| crystal | space group | case | functional | remark | result | expt. |
|---|---|---|---|---|---|---|
| ZrAl2BaO6 | P4/mmm | - | DFT (r2SCAN) | - | m_h* (harmonic average over directions) 1.873 m0 | - |
| SnGe2Si2 | Imm2 | +3% strain applied along the [100] axis | LAK | - | calculated energy gap 0.23 eV | - |
| Ga5BP4Sb2 | P3m1 | - | hybrid DFT (HSE06) | doubtful: it includes the strain energy of another functional's geometry | ΔH_f -0.11 eV atom⁻¹ | - |
| Ge3TeSeS4 | - | sheet | rSCAN | doubtful | electron affinity χ 5.57 eV | - |
| CuAg4Cl5 | R3m | - | DFT (PBEsol) | doubtful: the gap is so narrow that the bands may be inverted | m_e* 0.22 m0 | - |
| CuNiCo | P3m1 | - | rSCAN | - | DOS near E_F (about ±0.2 eV) 0.925 states/eV per atom; average electron speed at the Fermi level 3.473 10⁵ m/s; spin polarization near the Fermi level -68.91 %; maximum local spin moment 1.953 μ_B | - |
| Mo4TeS7 | R3m | - | r2SCAN+rVV10 | - | volume 19.2 Å³/atom | - |
| NiSiS | Pca21 | - | hybrid DFT (HSE06) | - | calculated lowest direct bandgap 1.244 eV; m_h* (harmonic average over directions) 0.363 m0 | - |
| In5GaAlN7 | R3m | -1% uniaxial strain along [0001] | DFT (PBEsol) | - | m_e* 0.11 m0 | - |
| BiSn4Ga2As | Aem2 | biaxially strained by +1.2% in the (001) plane | DFT (r2SCAN) | - | DOS near E_F (about ±0.4 eV) 0.123 states/eV per atom; E_strain 1.909 meV atom⁻¹; mean in-plane stress (negative in compression) 0.795 GPa | - |
| ScTi3N4 | P63/mmc | - | DFT (r2SCAN) | - | DOS near E_F (about ±0.4 eV) 0.364 states/eV per atom; shear modulus (VRH average) 184.6 GPa; polycrystalline Young's modulus (Hill) 451.4 GPa; C11 520.5 GPa; C12 142.0 GPa; C13 145.7 GPa | - |
| IrNi12Ga3 | P4/mmm | - | MACE-MPA-0 (machine-learned potential) | - | ΔH_f -0.21 eV atom⁻¹ | - |
| ZnMgSi2P4O16 | C2/m | - | SevenNet-0 (machine-learned potential) | - | lowest optical phonon frequency at Γ (imaginary shown as negative) 25.31 cm-1 | - |
| Na3SF | Pm-3m | - | DFT (r2SCAN) | - | volume 16.7 Å³/atom | - |
| MgAl2GeO6 | R-3 | - | DFT-LDA | - | calculated energy gap 4.56 eV | - |
| SnS2 | P42/nmc | - | DFT-LDA | - | shear modulus (VRH average) 17.39 GPa; polycrystalline Young's modulus (Hill) 45.13 GPa; C11 111.9 GPa; C12 10.56 GPa; C13 24.90 GPa | - |
| LaCrO3 | R-3c | -3% biaxial strain in the (10-10) plane | DFT (PBEsol) | - | c-axis lattice parameter 12.73 angstrom; volumetric mass density 7.224 g/cm³; average nearest-neighbour interatomic distance 2.023 angstrom; minimum first-shell coordination distance d_min of La 2.418 angstrom; maximum first-shell bond length around lanthanum 2.718 angstrom; lattice strain Δd/d_0 of the (10-10) planes 2.705 % | unstrained LaCrO3 (Pnma): density = 6770 kg/m³, or 6.77 g/cm³ (298 K, theoretical density from lattice constants); unstrained LaCrO3 (R-3c): a = 5.53, c = 13.354 Å (diffraction) |
| Mg2Mn2S3Se | Cm | +1% uniaxial strain along [001] | DFT (r2SCAN) | - | magnetic moment 0.00 Bohr magnetons per atom | - |
| SnZnPb2Te4 | R3m | - | PET-OMAD-S (machine-learned potential) | - | C44 21.58 GPa; ν_VRH 0.381; longitudinal wave velocity of the polycrystalline aggregate 2.778 km/s; polycrystalline shear wave velocity 1.217 km/s; Debye temperature Θ_D from the average sound velocity 131.9 K | - |
| TiZr2HfO8 | C222 | biaxially strained by -1.5% in the (010) plane | MACE-MPA-0 (machine-learned potential) | - | E_strain 4.679 meV atom⁻¹; mean in-plane stress (negative in compression) -3.596 GPa | - |
| orthorhombic CHN | - | - | rVV10 | doubtful: it relaxed to a cell whose proportions differ from the given one's by over 8% | ΔH_f 0.21 eV atom⁻¹ | - |
| Sn4AgAuPd2 | P-3m1 | +1.5% strain applied along the [0001] axis | hybrid DFT (HSE06) | - | DOS near E_F (about ±0.2 eV) 0.291 states/eV per atom | - |
| Zn3HgBeSe5 | C2 | ordered C2 structure with 50% unlike-atom pairs | DFT (PBEsol) | doubtful: it relaxed to a cell whose proportions differ from the given one's by over 8% | volume 22.4 Å³/atom | - |
| VTi3Se3Te5 | P3m1 | - | r2SCAN+rVV10 | - | DOS near E_F (about ±0.4 eV) 0.431 states/eV per atom; spin polarization near the Fermi level 14.52 %; maximum local spin moment 1.315 μ_B | - |